Computed values

MACE-MPA-0 (machine-learned potential) predicts that monoclinic W3AgO8 (C2/m, No. 12) has a volume per atom of 27.4 Å3/atom.
r²SCAN gives trigonal Pb4Zn2Se5Te (P3m1, No. 156) a theoretical lowest direct band-gap energy E_dir of 1.137 eV.
PBEsol+D3(BJ) gives monoclinic C10Br8 (P2_1/c, No. 14) a directionally averaged hole effective mass (harmonic mean) of 1.566 m_e.
HSE predicts that In2Al4As3P3 (P3m1) (+1.5% biaxial strain in the (0001) plane, other dimensions held) has a theoretical Eg of 1.61 eV.
vdW-DF3-opt1 gives orthorhombic Ga2B2NAs3 (Amm2, No. 38) a theoretical Eg of 0.00 eV.
GGA-PBEsol gives In5AlAs2P4 (P1) (+1% biaxial strain in the (010) plane, other dimensions held) a directionally averaged hole effective mass (harmonic mean) of 0.135 m_e, a total energy per atom referenced to zero strain of 1.942 meV per atom and a mean in-plane stress (negative in compression) of 1.460 GPa.
HSE gives trigonal NbSn3S2Se6 (P3m1, No. 156) a theoretical Eg of 0.00 eV.
GW (G0W0@r²SCAN) predicts that Hg2TeS (P1) (+1.2% uniaxial strain along [100]) has a theoretical lowest direct band-gap energy E_dir of 1.454 eV.
r²SCAN predicts that PtSn4-type IrSn4 ((010) biaxial strain, ε = -2.4%) has a theoretical Eg of 0.00 eV. As measured, unstrained IrSn4 (I41/acd) has a band gap of 0 eV (a metal, no gap).
PBE0-1/3 gives orthorhombic Al4B3P7 (Imm2, No. 44) (in the Al4B3As7 lattice) a theoretical Eg of 2.93 eV.
LDA gives orthorhombic Sn5S3Te2 (Immm, No. 71) (remark: without LO-TO splitting) a maximum zone-center phonon frequency (no LO-TO splitting) of 206 cm⁻¹.
HSE06+D3(BJ) gives monoclinic RbVOBr4 (C2, No. 5) a theoretical lowest direct band-gap energy E_dir of 2.000 eV.
r²SCAN gives cubic perovskite BaBiO3 a volume per atom of 16.7 Å3/atom. Experiment gives BaBiO3 (C2/m) a volume of 16.51 Å³/atom (diffraction).
PBEsol+DMFT predicts that C10H14FeN4O12 (P-1) has a largest persistent d-electron local moment in the paramagnet of 3.857 μB and a maximum instantaneous local moment of a d shell of 3.880 μB.
rVV10 gives InSe (C2/m) (+1% uniaxial strain along [100]) (remark: doubtful: it relaxed to a cell whose proportions differ from the given one's by over 8%) a total energy per atom referenced to zero strain of 0.530 meV per atom and a σ (uniaxial, tension positive) of 0.613 GPa.
SevenNet-l3i5+D3(BJ) (machine-learned potential) gives orthorhombic C3H20N4Se10 (Fmm2, No. 42) (remark: doubtful: it relaxed to a cell whose proportions differ from the given one's by over 8%; without LO-TO splitting) a maximum zone-center phonon frequency (no LO-TO splitting) of 3130 cm⁻¹.
r²SCAN+D4 gives cubic LuF3 (Pm-3m, No. 221) (+2.4% [001] uniaxial strain, lateral dimensions fixed) a total energy per atom referenced to zero strain of 6.488 meV per atom and a σ (uniaxial, tension positive) of 5.007 GPa.
GGA-PBEsol predicts that tetragonal PtNi2CuTi4 (P4mm, No. 99) has a density of states within about 0.2 eV of the Fermi energy of 1.296 states/eV per atom.
r²SCAN predicts that rhombohedral NbRuCoAl9 (R3, No. 146) has a theoretical Eg of 0.00 eV.
optB88-vdW gives orthorhombic TiMoPtSi3 (Amm2, No. 38) a density of states within about 0.2 eV of the Fermi energy of 0.573 states/eV per atom.
GGA-PBEsol predicts that HfCuCd (P-62m) has a volume per atom of 17.2 Å3/atom.
MS-PBEl gives trigonal SnMo3S2Te6 (P3m1, No. 156) (remark: doubtful: it includes the strain energy of another functional's geometry) a ΔHf of -0.26 eV/atom.
r²SCAN gives Y4PSb3 (Cmmm) a D_calc of 5.553 g/cm^3, a mean nearest-neighbour distance of 2.991 Å, an a of 8.627 Å, a length of lattice vector b of 12.17 Å, a cell length c of 4.285 Å and a mean bond length between the P site and its 6 nearest neighbours of 2.943 Å.
GGA-PBEsol predicts that tetragonal Fe2Ni12InGa (I4/mmm, No. 139) has a D_calc of 9.310 g/cm^3, a mean nearest-neighbour distance of 2.462 Å, an a of 5.034 Å, a cell length c of 14.08 Å and a mean bond length between the In site and its 12 nearest neighbours of 2.565 Å.